Simulation summary

Sc4SiGe3 (space group Cm, monoclinic) by r²SCAN => average nearest-neighbor distance at the 15-coordinate Sc site 3.219 Å
Hf2SSeTe2 (space group Pmm2, orthorhombic) by HLE17 => reflectivity R(λ = 589 nm) 36.57 %, imaginary part of the refractive index at 589 nm 1.276, n at 193 nm 1.783, imaginary part of the refractive index at 193 nm 1.435
LiSb3O8 (space group C2/m, monoclinic) by r²SCAN => mean first-shell distance at the Sb site 1.932 Å
PdNiInSn (space group P4mm), on the lattice of PdNiInBi by LAK => electronic density of states near the Fermi level (within about 0.2 eV) 0.396 states/eV per atom, mean Fermi speed 6.592 10⁵ m/s
Ag8Tl (space group I4/mmm, tetragonal) by PBEsol => cell volume per atom 17.4 Å^3/atom
WV3S4Te4 (space group P-6m2) by r²SCAN+rVV10 => electronic density of states near the Fermi level (within about 0.4 eV) 0.356 states/eV per atom, spin polarization near the Fermi level -14.63 %, maximum site-projected spin moment 1.252 μ_B
CrPt2 (space group Cm, monoclinic) by LDA (remark: doubtful: the run may have ended in a false, metastable or unconverged electronic or spin state) => maximum site-projected spin moment 0.012 μ_B
Al5PAs3Sb (space group C2, monoclinic), C2 atomic arrangement with 50% mixed pairs by PBEsol => cell volume per atom 23.5 Å^3/atom
Pb2Zn2SeTe3 (space group P-4m2, tetragonal), pressurized to 3 GPa by LDA => cell volume per atom 29.7 Å^3/atom
SrScNi2Ga2 (space group P-3m1, trigonal) by HSE06 => bulk modulus B 68 GPa
Pb3GeO5 (space group P-43m, cubic) by HSE06 => cell volume per atom 17.1 Å^3/atom [lab value: Pb3GeO5 (P21): volume = 16.69 Å³/atom (diffraction)]
CsBrF6 (space group R-3m, rhombohedral), ε_[0001] = -1.5%, uniaxial by PBEsol => cell volume per atom 19.1 Å^3/atom [lab value: unstrained CsBrF6 (R-3): volume = 17.48 Å³/atom (diffraction)]
Y6In3O2 (space group I4/mmm) by PBEsol => electronic density of states near the Fermi level (within about 0.4 eV) 0.543 states/eV per atom, arithmetic mean of the Voigt and Reuss shear moduli 32.04 GPa, VRH-averaged elastic modulus E 83.64 GPa, c11 115.2 GPa, c12 56.39 GPa, c13 48.74 GPa
BaMnSb2O8 (space group C2/m, monoclinic) by r²SCAN (remark: doubtful) => hole effective mass (harmonic mean over directions) 2.323 m₀
C6H14N8NiO2 (space group P21/c), at 8 GPa by mTASK => effective mass of electrons 3.61 m₀
Rb2LaBiTe4 (space group P2/m), at 1 GPa by r²SCAN => cell volume per atom 39.0 Å^3/atom